| crystal | space group | case | method | remark | result | measured |
|---|---|---|---|---|---|---|
| orthorhombic Pr6GeN4 | #63 | - | DFT (r2SCAN) | - | volume 20.7 Å³/atom | - |
| triclinic BiNbO4 | - | point defect V(O)[0], O-rich | DFT (r2SCAN) | - | defect formation enthalpy ΔH_f 4.09 eV | - |
| hexagonal YMgAl | #189 | - | DFT (r2SCAN) | - | volume 23.7 Å³/atom | - |
| Mg4Rh3Ag | R-3m | - | r2SCAN+rVV10 | - | calculated bandgap energy 0.00 eV | - |
| monoclinic Bi11SnF36 | #5 | (31-2) slab | DFT (r2SCAN) | perhaps lowered by a distortion | E_surf 0.34 J m-2 | - |
| W3Fe3N | Fd-3m | (100) surface | DFT (r2SCAN) | - | E_surf 2.90 J m-2 | - |
| monoclinic CoNi3Si4 | #6 | - | DFT-PBEsol | - | ΔE_f -0.61 eV/atom | - |
| CeNi4Zn | P-6m2 | - | r2SCAN+rVV10 | the magnetic order is undecided | maximum local moment m_max 0.34 Bohr magnetons; μ_0M 0.02 T; magnitude of the spin polarization at the Fermi level 24 %; lowest energy among non-FM spin configurations, referenced to FM 2 meV per magnetic atom | - |
| monoclinic CuCdAlTe3 | #8 | - | hybrid DFT (HSE06) | - | calculated minimum vertical gap between the valence and conduction bands 1.47 eV; ρ_calc 5.40 g/cm³; E_hull (compound itself excluded from the hull) 19 meV/atom | - |
| trigonal NaCu4S4 | #164 | - | DFT (r2SCAN) | - | volume 16.8 Å³/atom | - |
| tetragonal MgMn2O4 | #141 | - | r2SCAN+U | - | volume 10.9 Å³/atom | volume = 10.88 Å³/atom (diffraction) |
| CsHf2(AsO4)3 | R-3c | - | hybrid DFT (HSE06) | - | calculated minimum vertical gap between the valence and conduction bands 6.54 eV | - |